Computed values

cubic OsSTe in P213 / vdW-DF3-opt2 / ΔHf: -0.20 eV atom⁻¹
cubic IrLa in Pm-3m / DFT (PBE) / ΔHf: -0.55 eV atom⁻¹
hexagonal Cu5NaS3 in P6322 / DFT (PBE) / ΔHf: -0.36 eV atom⁻¹
cubic AuNi4Yb in F-43m / r2SCAN meta-GGA / ΔHf: -0.25 eV atom⁻¹
cubic BaO6RaZr2 in Fm-3m / r2SCAN meta-GGA / ΔHf: -3.56 eV atom⁻¹
orthorhombic LaMnO3 / r2SCAN+rVV10 / ΔHf: -3.08 eV atom⁻¹; vs experiment: formation enthalpy = -1425 kJ/mol (298.15 K, experimental standard enthalpy)
hexagonal LuO2Rb in P63/mmc / DFT (PBE) / ΔHf: -2.65 eV atom⁻¹
monoclinic Al2LiNaS4 in Pc / r2SCANh / ΔHf: -1.46 eV atom⁻¹
Zr5Al3O in P63/mcm / r2SCAN meta-GGA / ΔHf: -1.01 eV atom⁻¹
tetragonal BeOs2Ti6 in I4/mmm / r2SCAN+rVV10 / ΔHf: -0.35 eV atom⁻¹
trigonal BrFeLa in P-3m1 / r2SCAN+rVV10 / ΔHf: -0.89 eV atom⁻¹
tetragonal Ba2Co2Fe2O9Sr2 in P4/mmm / r2SCAN meta-GGA / ΔHf: -2.17 eV atom⁻¹